First-principles data

r2SCAN+U+rVV10 run on K2PbCoCl6 [P-1] finished: mean atomic volume = 27.2 Å3/atom
r2SCAN+rVV10 run on Fr2RbNbTe4 [I-42m] finished: mean atomic volume = 46.6 Å3/atom
r2SCAN run on BaEuCd4 [P6/mmm] finished: mean atomic volume = 30.1 Å3/atom
r2SCAN run on CeEuB8 [Cmmm] finished: mean atomic volume = 10.6 Å3/atom
r2SCAN+U run on MnSb4O6Cl2 [P212121] finished: mean atomic volume = 18.6 Å3/atom; vs experimental value: volume 18.14 Å³/atom (293 K, diffraction)
r2SCAN run on MgNi6Sb [Pmm2] finished: mean atomic volume = 12.2 Å3/atom
r2SCAN run on TiVN2 [P4/mmm] finished: mean atomic volume = 9.3 Å3/atom
r2SCAN run on Ba2Sr2In2N [I4_1/amd] finished: mean atomic volume = 32.2 Å3/atom